We ran DFT-PBEsol on AlP3N4 (No. 215) and found that its N(E) within ~0.2 eV of EF is 0.327 states/eV per atom. We ran PW91 on B20 PtAl (P213) (at 3 GPa) and found that its N(E) within ~0.2 eV of EF is 0.176 states/eV per atom. When MnP-type iridium monosilicide (No. 62) is calculated with DFT-PBE, the N(E) within ~0.2 eV of EF is 0.365 states/eV per atom. We ran DFT-PBE on rock-salt boron monophosphide and found that its N(E) within ~0.2 eV of EF is 0.373 states/eV per atom and its average band velocity magnitude at EF is 10.97 10⁵ m/s. When LiRuIn2 (No. 225) is calculated with DFT-PBEsol, the N(E) within ~0.2 eV of EF is 0.494 states/eV per atom, the average band velocity magnitude at EF is 6.454 10⁵ m/s, the Voigt–Reuss–Hill shear modulus is 46.19 GPa, the Young's modulus (Voigt–Reuss–Hill average) is 121.5 GPa, the C11 is 137.6 GPa and the C12 is 95.33 GPa. When Ti2AlC MAX phase (under biaxial strain of -2% in the (0001) plane) is calculated with DFT-PBE, the N(E) within ~0.2 eV of EF is 0.369 states/eV per atom. When B19 MoIr is calculated with PW91, the N(E) within ~0.2 eV of EF is 0.673 states/eV per atom and the average band velocity magnitude at EF is 5.773 10⁵ m/s. We ran DFT-PBEsol on CSi7 (No. 115) and found that its N(E) within ~0.2 eV of EF is 0.057 states/eV per atom, its Voigt–Reuss–Hill shear modulus is 65.88 GPa, its Young's modulus (Voigt–Reuss–Hill average) is 164.2 GPa, its C11 is 191.2 GPa, its C12 is 57.12 GPa and its C13 is 72.96 GPa. When fcc copper (uniaxial strain ε = +2% along [111]) is calculated with DFT-PBEsol, the N(E) within ~0.2 eV of EF is 0.300 states/eV per atom, the average band velocity magnitude at EF is 10.84 10⁵ m/s, the intraband plasma frequency ωp (isotropic average) is 9.031 eV, the unscreened plasma energy in the basal plane is 9.044 eV, the unscreened plasma frequency along c is 9.006 eV and the ⟨ρλ⟩ (orientational average) is 6.574 10⁻¹⁶ Ω m². As measured, unstrained Cu (Fm-3m) has a plasma energy of 8.8 eV (Drude fit to optical data), a plasma energy of 9.04 eV (unscreened Drude value) and a plasma energy of 8.88 eV (Drude fit to measured dielectric function). We ran DFT (LDA) on TaWMo2 (Fm-3m) and found that its N(E) within ~0.2 eV of EF is 0.462 states/eV per atom and its average band velocity magnitude at EF is 7.286 10⁵ m/s. When WRuRhAl (No. 99) is calculated with DFT-PBEsol, the N(E) within ~0.2 eV of EF is 0.592 states/eV per atom, the average band velocity magnitude at EF is 5.307 10⁵ m/s, the Voigt–Reuss–Hill shear modulus is 133.2 GPa, the Young's modulus (Voigt–Reuss–Hill average) is 341.9 GPa, the C11 is 473.8 GPa and the C12 is 111.2 GPa. When delta-tungsten monocarbide (uniaxial strain ε = +1.2% along [0001]) is calculated with DFT-PBE, the N(E) within ~0.2 eV of EF is 0.142 states/eV per atom, the intraband plasma frequency ωp (isotropic average) is 3.102 eV, the unscreened plasma energy in the basal plane is 2.975 eV, the unscreened plasma frequency along c is 3.341 eV, the ⟨ρλ⟩ (orientational average) is 27.67 10⁻¹⁶ Ω m² and the ρ0λ within the basal plane is 28.40 10⁻¹⁶ Ω m². We ran DFT-PBEsol on Ti2InN MAX phase and found that its N(E) within ~0.2 eV of EF is 0.564 states/eV per atom. We ran DFT-PBEsol on Sn3Sb2 (No. 164) and found that its N(E) within ~0.2 eV of EF is 0.484 states/eV per atom. When hcp zinc metal (+2.4% (0001) biaxial strain, out-of-plane dimension fixed) is calculated with DFT-PBEsol (remark: doubtful: the average over energy may be far from the value at the Fermi level itself, and can even change the other way), the N(E) within ~0.2 eV of EF is 0.239 states/eV per atom. When L12 LaPd3 is calculated with DFT-r2SCAN, the N(E) within ~0.2 eV of EF is 0.227 states/eV per atom and the average band velocity magnitude at EF is 7.865 10⁵ m/s. We ran PBE+rVV10L on TaVN2 (No. 25) (constrained to the TaNbN2 lattice) and found that its N(E) within ~0.2 eV of EF is 0.096 states/eV per atom. When LiIn (No. 221) (constrained to the LiAg lattice) is calculated with DFT-r2SCAN, the N(E) within ~0.2 eV of EF is 0.217 states/eV per atom, the average band velocity magnitude at EF is 13.79 10⁵ m/s, the intraband plasma frequency ωp (isotropic average) is 8.482 eV and the ⟨ρλ⟩ (orientational average) is 9.861 10⁻¹⁶ Ω m². We ran LAK on A15 V3Au (Pm-3n) and found that its N(E) within ~0.2 eV of EF is 1.431 states/eV per atom. When HfNbN2 (P-6m2) is calculated with DFT (LDA), the N(E) within ~0.2 eV of EF is 0.328 states/eV per atom, the average band velocity magnitude at EF is 4.804 10⁵ m/s, the Voigt–Reuss–Hill shear modulus is 187.3 GPa, the Young's modulus (Voigt–Reuss–Hill average) is 471.9 GPa, the C11 is 590.7 GPa and the C12 is 204.4 GPa. When TiSiN (I41md) is calculated with DFT-PBEsol, the N(E) within ~0.2 eV of EF is 0.751 states/eV per atom, the intraband plasma frequency ωp (isotropic average) is 3.660 eV, the unscreened plasma energy in the basal plane is 3.839 eV, the unscreened plasma frequency along c is 3.273 eV, the ⟨ρλ⟩ (orientational average) is 10.65 10⁻¹⁶ Ω m² and the ρ0λ within the basal plane is 9.476 10⁻¹⁶ Ω m². We ran PW91 on RuO2 (P42/mnm) (+1% biaxial strain in the (001) plane) and found that its N(E) within ~0.2 eV of EF is 0.586 states/eV per atom. When hcp magnesium metal (No. 194) (under biaxial strain of -3% in the (0001) plane) is calculated with DFT-r2SCAN, the N(E) within ~0.2 eV of EF is 0.363 states/eV per atom, the average band velocity magnitude at EF is 9.724 10⁵ m/s, the intraband plasma frequency ωp (isotropic average) is 7.418 eV, the unscreened plasma energy in the basal plane is 6.878 eV, the unscreened plasma frequency along c is 8.393 eV and the ⟨ρλ⟩ (orientational average) is 10.47 10⁻¹⁶ Ω m². When YAg2B2C (No. 139) is calculated with DFT-PBE, the N(E) within ~0.2 eV of EF is 0.249 states/eV per atom.